Calculated properties

formula & space group & case & functional & volume [Å³ per atom] & experiment \\
\hline
trigonal UAu2Bi2 & P-3m1, #164 & - & r2SCAN & 28.4 & - \\
triclinic K4Na5Rh2O9 & P-1, #2 & - & r2SCAN & 15.1 & - \\
cubic Mg3Ag8Ga5 & Pm-3m, #221 & - & r2SCAN & 17.1 & - \\
monoclinic AuTa2S6 & C2/m, #12 & - & rev-vdW-DF2 & 19.8 & - \\
orthorhombic K2GeAs2 & Ibam, #72 & - & r²SCAN+rVV10 & 30.2 & volume = 30.58 Å³/atom (diffraction) \\
monoclinic PbB6O10 & C2, #5 & - & r2SCAN & 11.4 & - \\
triclinic Y3AuO6 & P-1, #2 & spin-paired calculation & r2SCAN & 13.6 & - \\
trigonal FeAu3Al6 & P3m1, #156 & - & r2SCAN & 16.4 & - \\
hexagonal KTlS & P63/mmc, #194 & - & r2SCAN & 28.4 & - \\
tetragonal LuAgOSe & P4/nmm, #129 & - & r²SCAN+rVV10 & 17.4 & - \\
rhombohedral Cs3MoF6 & R-3m, #166 & - & PBE & 39.9 & - \\
CaY2Ni2Si4 & Cmcm & - & r2SCAN & 18.7 & - \\
monoclinic CrC2O4 & C2/m, #12 & - & r²SCAN+U & 12.7 & - \\
NaNdSe2 & Fd-3m & - & PBE & 27.8 & - \\
monoclinic RuReO4 & C2/m, #12 & - & r2SCAN & 10.6 & - \\
trigonal MnTcI3Br3 & P3, #143 & - & r²SCAN+U & 35.2 & - \\
monoclinic Sr3Zn2As4 & C2/m, #12 & - & r²SCAN+rVV10 & 24.6 & - \\
hexagonal Cr2Be3Si & P63/mmc, #194 & spin-paired calculation & r2SCAN & 9.4 & - \\
CsBaCl3 & I4/mcm & - & r²SCAN0 & 40.0 & - \\
KCuHfS3 & Cmcm & - & r2SCAN & 21.2 & - \\
monoclinic NiSnO2(OH)2 & P21, #4 & - & LDA & 8.3 & - \\
Cd2Ta2O7 & Fd-3m & - & HSE06 & 12.8 & volume = 12.71 Å³/atom (diffraction) \\
K7CuF9 & P4/mmm & - & r2SCAN & 17.3 & - \\
Sr(N3)2 & Fddd & - & r2SCAN & 14.9 & - \\
hexagonal OsB & - & - & PBE & 10.4 & - \\
cubic YPd2Tl & Fm-3m, #225 & - & r2SCAN & 19.6 & - \\
P2BrCl7 & P21 & - & r²SCAN+D4 & 29.3 & - \\
GdTcB4 & Cmmm & - & r2SCAN & 10.4 & - \\
monoclinic Lu2GeO5 & C2/c, #15 & - & HSE06 & 13.8 & - \\
orthorhombic Ce3Ru7Si6 & Cmmm, #65 & - & r2SCAN & 17.1 & - \\
MgPdF6 & P-1 & - & r²SCAN+rVV10 & 12.2 & MgPdF6 (R-3): volume = 12.06 Å³/atom (diffraction) \\
rhombohedral Li4YbAs2 & R-3m, #166 & - & r2SCAN & 17.5 & - \\